| Formula | Symmetry | Case | measured | Method | Atomic volume [Å3/atom] |
|---|---|---|---|---|---|
| tetragonal In2ZnTi | P4/mmm, No. 123 | - | - | DFT-PBEsol | 18 |
| triclinic C6H4F8N2O6 | P-1, No. 2 | -0.5% uniaxial strain along [100] | unstrained C6H4F8N2O6 (P-1): volume 11.69 Å³/atom (293 K, diffraction) | HSE06+D3 | 11 |
| RbBeAs | P63/mmc | - | - | mBEEF | 25 |
| monoclinic Sn3Ru7 | C2/m, No. 12 | - | - | DFT-HSE06 | 15 |
| monoclinic AlIn3N2As2 | Cm, No. 8 | - | - | SevenNet-l3i5 (machine-learned potential) | 20 |
| tetragonal Sr2SeTe | P4/nmm, No. 129 | - | - | DFT-PBEsol | 38 |
| tetragonal Ga4Au3NiCa2 | P-4m2, No. 115 | +2.4% biaxial strain in the (100) plane | - | DFT-PBEsol | 19 |
| H8Ni3P2O12 | P21/c | - | - | r²SCAN+rVV10 | 8 |
| hexagonal Sn4N2TeSe | P-6m2, No. 187 | - | - | DFT-PBEsol | 20 |
| B4NP2As | P3m1 | - | - | SCAN | 11 |
| orthorhombic Mo5CrTa6 | Immm, No. 71 | +1.5% biaxial strain in the (010) plane | - | DFT-HSE06 | 16 |
| WCrOs | Imma | - | - | DFT-PBEsol | 14 |